Calculated properties

| compound | space group | case | theory | remark | result | expt. |
|---|---|---|---|---|---|---|
| tetragonal VSiTe | P4/nmm | 2D slab, 3 layers | LDA (VWN) | - | density of states within about 0.2 eV of the Fermi energy 0.661 states/eV per atom | - |
| Fe4Ge (iron germanide) | - | film with its surfaces parallel to the (110) planes, about 9 Å thick, with Os for the outermost Fe | HSE06 | - | net magnetic moment μ 1.77 μB/atom | - |
| TiW2Mn | F-43m | (110) surface, 10.8 Å film | BLYP | doubtful: it includes the strain energy of another functional's geometry | surface energy γ 2.26 J/m^2 | - |
| orthorhombic Cu2SnS3 (dicopper tin trisulfide) | Cmc21 | (100) face, 11.4 Å film | AM05 | - | ionisation energy 4.93 eV | Cu2SnS3 (Cc): ionisation energy 5.18 eV (powder, photoemission yield spectroscopy) |